Simulation summary

[r2SCAN+rVV10] Ba3SeS2 (space group Immm): electric field gradient Vzz at Se = -0.92 ×10²¹ V/m², ηQ(Se) = 0.97, electric field gradient Vzz at S = 0.29 ×10²¹ V/m², ηQ(S) = 0.55, modulus of the sulfur nuclear quadrupole coupling e²Qq/h = 0.489 MHz, highest pure quadrupole resonance frequency of sulfur = 0.257 MHz
[r²SCAN] monoclinic CePd2Al8 (space group C2/m, No. 12): electric field gradient Vzz at Pd = 1.55 ×10²¹ V/m², ηQ(Pd) = 0.68, modulus of the palladium nuclear quadrupole coupling e²Qq/h = 24.8 MHz, highest pure quadrupole resonance frequency of palladium = 6.92 MHz
[r2SCAN+rVV10] orthorhombic H5BNCl (space group Cmc21, No. 36): volume = 9.7 Å³ per atom [experiment: volume 10.29 Å³/atom (150 K, diffraction)]
[r2SCAN+U shifted to the HSE06 gap] monoclinic CoGe2F6 (space group C2/c, No. 15): direct absorption onset at α = 1 μm⁻¹ = 5.19 eV, calculated absorption edge offset above Eg = 0.16 eV, direct absorption onset at α = 10 μm⁻¹ = 5.90 eV, coefficient of direct absorption for 589 nm light = 0.00 per μm, photovoltaic efficiency limit of a 0.5 μm film from direct optical transitions = 0.0 %
[r²SCAN] ZrV2O7 (space group Pa-3): electric field gradient Vzz at Zr = 0.41 ×10²¹ V/m², ηQ(Zr) = 0.00, modulus of the zirconium nuclear quadrupole coupling e²Qq/h = 1.74 MHz, highest pure quadrupole resonance frequency of zirconium = 0.523 MHz, electric field gradient Vzz at V = 2.34 ×10²¹ V/m², ηQ(V) = 0.00
[r²SCAN] orthorhombic Ca2Au3Al4Ge2 (space group Cmmm, No. 65): volume = 20.1 Å³ per atom
[r²SCAN] monoclinic CaHf(PO4)2 (space group C2/m, No. 12): cohesive energy per atom with spin-orbit coupling (SOC) = 6.18 eV atom⁻¹
[r²SCAN] orthorhombic Ba2In2Si3O10S (space group Pca21, No. 29): electron band mass = 0.46 m0
[r²SCAN] tetragonal Sr2Pt6BAs (space group I4mm, No. 107): heat of formation = -0.74 eV atom⁻¹
[r²SCAN] tetragonal RuZnGe4 (space group I4/mcm, No. 140): small-sphere absorption in water over the 400–700 nm range = 7.7 μm²/μm³, small-sphere absorption in water over the 700–1350 nm range = 1.7 μm²/μm³
[HSE06] trigonal Y2SiBr2 (space group P-3m1, No. 164): calculated min. direct gap = 0.83 eV, calculated E_gap with SO coupling = 0.33 eV
[r²SCAN] monoclinic Y2Mo3Ge4 (space group P21/c, No. 14): resistivity–mean free path product along the worst axis = 66.5 ×10⁻¹⁶ Ω m²
[r²SCAN] Y2Zn2Te (space group P-6m2): heat of formation = -0.90 eV atom⁻¹
[r²SCAN] tetragonal CaYS2 (space group P4/mmm, No. 123): ε″ (interband, 0.5 eV) = 0.46, ε″ (interband, 0.75 eV) = 0.19, ε″ (interband, 1 eV) = 0.12, ε″ (interband, 1.25 eV) = 0.11, ε″ (interband, 1.5 eV) = 0.72, ε″ (interband, 2 eV) = 0.84
[r2SCAN+rVV10] hexagonal Rb6MgS4 (space group P63mc, No. 186): volume = 32.7 Å³ per atom
[r2SCAN+rVV10] orthorhombic Cs2RbAlAs2 (space group Ibam, No. 72): average Bader volume of Cs = 41.9 Å³, average Bader volume of Rb = 27.2 Å³, average Bader volume of Al = 8.6 Å³, average Bader volume of As = 45.5 Å³